DFT results

We ran GGA-PBE on HfTiSi₄ (hafnium titanium silicide) (#38) ((010) in-plane biaxial strain of -2.4%) and found that its longest Hf–neighbour distance in the first coordination sphere is 2.987 angstrom and its out-of-plane strain normal to (010) is 1.782 %.

When ZrTiO4 (I-4m2) (+4.5% biaxial strain in the (001) plane, other dimensions held) is calculated with GW (G0W0@PBE), the computed Eg (direct) is 3.595 eV. In experiments on unstrained ZrTiO4 (alloy, Pbcn), the band gap is 3.65 eV (diffuse reflectance at room temperature).

When siegenite (CoNi₂S₄) ((100) in-plane biaxial strain of -1%) is calculated with GGA-PBE, the cell volume per atom is 14.7 Å³/atom.

When Sn₃SiO₈ (#3) (fixed Sn₃GeO₈ cell) is calculated with HSE06@PBE, the computed electronic band gap is 2.95 eV.

We ran r2SCAN+rVV10 on BN (P-6m2) (+4.5% biaxial strain in the (0001) plane, other dimensions held) and found that its ⟨dNN⟩ is 1.510 angstrom, its smallest first-neighbour distance of nitrogen is 1.510 angstrom and its longest N–neighbour distance in the first coordination sphere is 1.510 angstrom.

We ran HSE06 on rhombohedral Al₄C₃ ((0001) plane strained biaxially by +3%, remaining dimensions unchanged) and found that its computed Eg (direct) is 2.799 eV.

We ran GGA-PBEsol on a 2D sheet of MoSe₂ (molybdenum selenide) (+0.75% equibiaxial in-plane strain) and found that its average electron effective mass is 0.51 m_0.

When AlVAs₂I₂ (#8) ([010] axis strained uniaxially by -1.5%) is calculated with PBE+D3(BJ), the cell volume per atom is 25.7 Å³/atom.